Br1 Co1 O6 Sr1 in P312, no. 149; PBEsol (remark: doubtful); static dielectric constant ε_0: 13.1
Cl6 Ge1 K2 Sr1 in R3, no. 146; PBEsol; static dielectric constant ε_0: 10.8
As1 Au1 K1 Rb1 in P2₁/m, no. 11, biaxial ε_∥ = -1.5%, (010) plane; r2SCAN (remark: doubtful); static dielectric constant ε_0: 11.5
In4 N5 Sc1 in I4/m, no. 87; PBEsol (remark: doubtful); static dielectric constant ε_0: 45.5
Ag4 O4 Pb1 Sr1 in C2, no. 5; r2SCAN; static dielectric constant ε_0: 10.9
Pb₂O₃ (lead sesquioxide) in P2₁/c, no. 14, at a pressure of 16 GPa; PBEsol (remark: doubtful); static dielectric constant ε_0: 26.8; vs lab value: Pb2O3 (P21/c) at ambient pressure: static permittivity 15 (powder, 300 K, dielectric measurement)
Cu1 P1 S3 in P4₂/mnm, no. 136, at a pressure of 4 GPa; r2SCAN+D4; static dielectric constant ε_0: 9.0
ilmenite-type zinc metastannate in R-3, no. 148, biaxial ε_∥ = -1.5%, (0001) plane; r2SCAN; static dielectric constant ε_0: 12.9
scheelite-type yttrium orthovanadate, uniaxial [001] strain of -2%; r2SCAN; static dielectric constant ε_0: 15.5; vs lab value: unstrained YVO4 (I41/amd): static permittivity 11.03 (polycrystal, microwave TE01δ resonator)
K2LuGaO4 in P2/m; r2SCAN; static dielectric constant ε_0: 19.2
Ca4 O3 S1 in I-42m, no. 121, at a pressure of 12 GPa; r2SCAN; static dielectric constant ε_0: 9.7
Cl2 F1 Lu1 in C2/c, no. 15; r2SCAN; static dielectric constant ε_0: 10.7
CdSnO3 in R3c; PBEsol (remark: doubtful); static dielectric constant ε_0: 16.3
Ca3SiO5 in P-43m; PBEsol; static dielectric constant ε_0: 11.0
Li1 Te2 Y1 in R-3m, no. 166; PBEsol; static dielectric constant ε_0: 19.9
Cs2SeF2Cl4 in I4/mmm; r2SCAN+D3(BJ)-ATM; static dielectric constant ε_0: 6.9